Benchmark for RbCrP2O7 (P21/c)

Volume. Calculations give 13.39 Å³/atom with r²SCAN+U. Measurements give 13.28 Å³/atom (298 K, diffraction).